Simulation summary

Q: What does r²SCAN give for orthorhombic NaAuTe (space group Pnma)?
A: The heat of formation is -0.6 eV/atom.

Task: estimate the r2SCAN+rVV10 result for rhombohedral CsK2P11 (space group R32).
Answer: net magnetization 0.0 μB per atom

Q: What does r²SCAN give for LiGaS2 (space group I-42d)?
A: The maximum zone-center phonon frequency without the nonanalytic correction is 380 cm-1, the Raman shift of the strongest line from 120 to 400 cm⁻¹ is 284 cm-1, the Raman scattering efficiency of the strongest peak in the 120–400 cm⁻¹ range is 419.2 10⁻⁹ per cm and steradian, the Raman efficiency summed over all non-longitudinal modes between 120 and 400 cm⁻¹ is 756.9 10⁻⁹ per cm and steradian and the integrated intensity of the strongest Raman peak between 120 and 400 cm⁻¹ relative to the whole spectrum is 55 %.

Q: What does r²SCAN give for monoclinic Li6BeO4 (space group C2/c)?
A: The net magnetization is 0.0 μB per atom.

Q: What does r²SCAN give for orthorhombic Na2AgPbF5 (space group Cmc2_1)?
A: The net magnetization is 0.0 μB per atom.

Q: What does r2SCAN+rVV10 give for hexagonal KBa3SrBi3 (space group P6_322)?
A: The calculated density is 5.66 g/cm³, the formation energy ΔEcp relative to the most competing phases is 26 meV per atom, the E_coh is 3.20 eV/atom and the N(EF) is 0.00 per eV per atom.

Q: What does HSE06 give for orthorhombic Na3POS3 (space group Cmc2_1)?
A: The calculated minimum vertical gap between the valence and conduction bands is 4.14 eV.

Q: What does r²SCAN give for orthorhombic ThB2C (space group Pmma)?
A: The calculated density is 8.89 g/cm³, the formation energy ΔEcp relative to the most competing phases is 11 meV per atom, the E_coh is 7.06 eV/atom and the N(EF) is 0.18 per eV per atom.

Task: estimate the r²SCAN result for tetragonal KPd4P (space group P4/mmm).
Answer: net magnetization 0.0 μB per atom

Q: What does r²SCAN give for CsCl-type IrAl?
A: The calculated density is 13.58 g/cm³, the formation energy ΔEcp relative to the most competing phases is -132 meV per atom, the E_coh is 6.40 eV/atom and the N(EF) is 0.18 per eV per atom.
In the lab, it shows a density of 13.709 g/cm³ (X-ray).

Task: estimate the HSE06, on the structure from r2SCAN result for rhombohedral K2Zn(CO3)2 (space group R-3m).
Answer: electronic contribution to the relative permittivity at the HSE06 level 2.61

Task: estimate the r²SCAN result for monoclinic Ga2B4O9 (space group C2/m).
Answer: ε∞ 2.70, min ω_opt(Γ) 54 cm-1 and frequency of the highest optical mode at the Γ point (LO–TO splitting included) 1599 cm-1

Task: estimate the r2SCAN+rVV10 result for BeSO4 (space group I-4).
Answer: min ω_opt(Γ) 195 cm-1 and frequency of the highest optical mode at the Γ point (LO–TO splitting included) 1268 cm-1

Task: estimate the r²SCAN result for orthorhombic CsAc2CuSeS3 (space group Cmcm).
Answer: net magnetization 0.0 μB per atom

Q: What does PBEsol give for tetragonal HfPt5Si (space group P4/mmm)?
A: The volume is 16 Å^3/atom.

Task: estimate the PBE result for SrBi3 (space group Pm-3n).
Answer: volume 34 Å^3/atom

Task: estimate the PBEsol, quasi-harmonic to first order result for HoPd2Pb (space group Fm-3m).
Answer: average linear thermal expansion coefficient at 300 K (PBEsol) 19.5 10⁻⁶/K, PBEsol Grüneisen parameter γ at 300 K 3.05 and PBEsol thermal pressure coefficient at 300 K 6.53 MPa/K

Q: What does r²SCAN give for tetragonal CuAlSi2As4 (space group I-42m)?
A: The volume is 21 Å^3/atom.

Task: estimate the r²SCAN result for BiGaO3 (space group Pc).
Answer: volume 15 Å^3/atom

Q: What does r²SCAN give for monoclinic Ni(OH)2 (space group Cm)?
A: The heat of formation is -1.1 eV/atom.
In experiments on Ni(OH)2 (P-3m1), the formation enthalpy is -129.1 kcal/mol (298 K, EMF and calorimetry).

Q: What does HSE06+D3 give for CsICl2 (space group R-3m)?
A: The volume is 34 Å^3/atom.
When it is measured, the volume is 35.27 Å³/atom (diffraction).

Q: What does HSE06 give for paraelectric hexagonal YGaO3?
A: The volume is 12 Å^3/atom.

Task: estimate the a constant relaxation time in r2SCAN with spin-orbit coupling result for Sr2CaMgSn2 (space group P-4m2) (temperature: 600).
Answer: Seebeck coefficient α (no doping, 600 K) -4 uV/K

Task: estimate the r²SCAN result for orthorhombic ScAuAl (space group Pnma).
Answer: volume 18 Å^3/atom